| crystal | space group | functional | result | experiment |
|---|---|---|---|---|
| Ni2In-type SrH₂ | - | DFT (r2SCAN) | linear pressure coefficient of Eg 25.2 meV/GPa; calculated hydrostatic deformation potential of the gap (dE_g/dlnV) -0.97 eV; calculated change in the smallest direct energy gap per unit volumetric strain 1.19 eV; bulk modulus 38.3 GPa | bulk modulus 42.4 GPa (extrapolated to zero pressure from above about 7 GPa, at room temperature, by x-ray diffraction under compression, on a powder) |
| BiCuGe2S6 | C2/c | DFT (r2SCAN) | linear pressure coefficient of Eg -41.4 meV/GPa; calculated hydrostatic deformation potential of the gap (dE_g/dlnV) 1.62 eV; bulk modulus 39.2 GPa | - |
| Ba₄P₃ | Pbam | r²SCAN+rVV10 | linear pressure coefficient of Eg -47.8 meV/GPa; calculated hydrostatic deformation potential of the gap (dE_g/dlnV) 1.63 eV; calculated change in the smallest direct energy gap per unit volumetric strain 1.39 eV; bulk modulus 34.0 GPa | - |
| YCrSeO₆ | P3̄1c | r²SCAN+U | linear pressure coefficient of Eg 12.8 meV/GPa; calculated hydrostatic deformation potential of the gap (dE_g/dlnV) -2.13 eV; calculated change in the smallest direct energy gap per unit volumetric strain -2.21 eV; logarithmic derivative of the magnetic moment with respect to volume 0.12; bulk modulus 167 GPa | - |
| V₂F₇ | C2/c | r²SCAN+U | linear pressure coefficient of Eg -23.5 meV/GPa; calculated hydrostatic deformation potential of the gap (dE_g/dlnV) 0.22 eV; calculated change in the smallest direct energy gap per unit volumetric strain 0.47 eV; logarithmic derivative of the magnetic moment with respect to volume 0.01; bulk modulus 9.4 GPa | - |
| LaPtO₃ | C2/m | DFT (r2SCAN) | linear pressure coefficient of Eg 15.3 meV/GPa; calculated hydrostatic deformation potential of the gap (dE_g/dlnV) -2.39 eV; calculated change in the smallest direct energy gap per unit volumetric strain -2.39 eV; bulk modulus 156 GPa | - |
| HfVI₆ | P3̄1m | r²SCAN+U+rVV10 | linear pressure coefficient of Eg -75.3 meV/GPa; calculated hydrostatic deformation potential of the gap (dE_g/dlnV) 0.92 eV; calculated change in the smallest direct energy gap per unit volumetric strain 0.88 eV; logarithmic derivative of the magnetic moment with respect to volume 0.02; bulk modulus 12.3 GPa | - |
| mullite-type Bi₂Ga₂Al₂O₉ | - | DFT (r2SCAN) | linear pressure coefficient of Eg -23.0 meV/GPa; calculated hydrostatic deformation potential of the gap (dE_g/dlnV) 2.67 eV; calculated change in the smallest direct energy gap per unit volumetric strain 2.67 eV; bulk modulus 116 GPa | - |
| LaSb₃Se₆ | P2₁/m | r²SCAN+rVV10 | linear pressure coefficient of Eg -2.1 meV/GPa; calculated hydrostatic deformation potential of the gap (dE_g/dlnV) 0.06 eV; calculated change in the smallest direct energy gap per unit volumetric strain -1.42 eV; bulk modulus 28.7 GPa | - |
| ZnNiPt₂O₆ | Cmmm | r²SCAN+U | linear pressure coefficient of Eg 8.9 meV/GPa; calculated hydrostatic deformation potential of the gap (dE_g/dlnV) -2.01 eV; calculated change in the smallest direct energy gap per unit volumetric strain -3.42 eV; bulk modulus 226 GPa | - |
| Mg3ReH7 | P63/mmc | DFT (r2SCAN) | linear pressure coefficient of Eg 11.0 meV/GPa; calculated hydrostatic deformation potential of the gap (dE_g/dlnV) -0.72 eV; calculated change in the smallest direct energy gap per unit volumetric strain -0.79 eV; bulk modulus 65.9 GPa | - |
| LiFeP₃O₉ | P2₁2₁2₁ | r²SCAN+U | linear pressure coefficient of Eg -21.5 meV/GPa; calculated hydrostatic deformation potential of the gap (dE_g/dlnV) 1.65 eV; calculated change in the smallest direct energy gap per unit volumetric strain 1.58 eV; logarithmic derivative of the magnetic moment with respect to volume 0.00; bulk modulus 76.7 GPa | - |
| CaNb₂O₆ | Pbam | DFT (r2SCAN) | linear pressure coefficient of Eg 5.3 meV/GPa; calculated hydrostatic deformation potential of the gap (dE_g/dlnV) -0.61 eV; calculated change in the smallest direct energy gap per unit volumetric strain 0.98 eV; bulk modulus 115 GPa | - |
| trigonal BiPO₄ | - | DFT (r2SCAN) | linear pressure coefficient of Eg 14.1 meV/GPa; calculated hydrostatic deformation potential of the gap (dE_g/dlnV) -0.89 eV; calculated change in the smallest direct energy gap per unit volumetric strain -1.77 eV; bulk modulus 63.0 GPa | BiPO4 (monazite-type monoclinic (phase II), P21/c): bulk modulus 101 GPa (300 K, high-pressure powder XRD) |
| argyrodite Cu₇PS₆ | P2₁3 | DFT (r2SCAN) | linear pressure coefficient of Eg 8.2 meV/GPa; calculated hydrostatic deformation potential of the gap (dE_g/dlnV) -0.59 eV; calculated change in the smallest direct energy gap per unit volumetric strain -0.47 eV; bulk modulus 71.0 GPa | - |
| Bi₂NiO₆ | Pnnm | r²SCAN+U | linear pressure coefficient of Eg 4.5 meV/GPa; calculated hydrostatic deformation potential of the gap (dE_g/dlnV) -0.44 eV; calculated change in the smallest direct energy gap per unit volumetric strain -0.41 eV; logarithmic derivative of the magnetic moment with respect to volume -0.15; bulk modulus 97.7 GPa | - |
| rutile-type CaBr₂ | - | r²SCAN+rVV10 | linear pressure coefficient of Eg -13.5 meV/GPa; calculated hydrostatic deformation potential of the gap (dE_g/dlnV) 0.42 eV; calculated change in the smallest direct energy gap per unit volumetric strain 0.42 eV; bulk modulus 30.9 GPa | - |
| Sr₂Zn₂P₃ | C2/m | DFT (r2SCAN) | linear pressure coefficient of Eg -10.8 meV/GPa; calculated hydrostatic deformation potential of the gap (dE_g/dlnV) 0.66 eV; calculated change in the smallest direct energy gap per unit volumetric strain 0.36 eV; bulk modulus 61.5 GPa | - |
| Ca₅VN₅ | Pbcm | DFT (r2SCAN) | linear pressure coefficient of Eg 14.9 meV/GPa; calculated hydrostatic deformation potential of the gap (dE_g/dlnV) -1.50 eV; calculated change in the smallest direct energy gap per unit volumetric strain -2.27 eV; bulk modulus 101 GPa | - |
| Pt₂HfO₆ | P3̄1m | DFT (r2SCAN) | linear pressure coefficient of Eg 8.2 meV/GPa; calculated hydrostatic deformation potential of the gap (dE_g/dlnV) -1.79 eV; calculated change in the smallest direct energy gap per unit volumetric strain -1.72 eV; bulk modulus 218 GPa | - |
| Sr₃P₃N₇ | P2/c | DFT (r2SCAN) | linear pressure coefficient of Eg 7.8 meV/GPa; calculated hydrostatic deformation potential of the gap (dE_g/dlnV) -0.79 eV; calculated change in the smallest direct energy gap per unit volumetric strain -1.92 eV; bulk modulus 101 GPa | - |
| V5S8 | C2/m | DFT (r2SCAN) | linear pressure coefficient of Eg -4.8 meV/GPa; calculated hydrostatic deformation potential of the gap (dE_g/dlnV) 0.33 eV; calculated change in the smallest direct energy gap per unit volumetric strain 0.36 eV; logarithmic derivative of the magnetic moment with respect to volume 0.59; bulk modulus 69.8 GPa | - |
| rhombohedral B₄C | - | DFT (r2SCAN) | linear pressure coefficient of Eg -1.3 meV/GPa; calculated hydrostatic deformation potential of the gap (dE_g/dlnV) 0.29 eV; calculated change in the smallest direct energy gap per unit volumetric strain 0.63 eV; bulk modulus 234 GPa | bulk modulus 255 GPa |
| SrCa2Sn3Te6 | C2/m | r²SCAN+rVV10 | linear pressure coefficient of Eg -20.9 meV/GPa; calculated hydrostatic deformation potential of the gap (dE_g/dlnV) 0.88 eV; calculated change in the smallest direct energy gap per unit volumetric strain 0.88 eV; bulk modulus 42.0 GPa | - |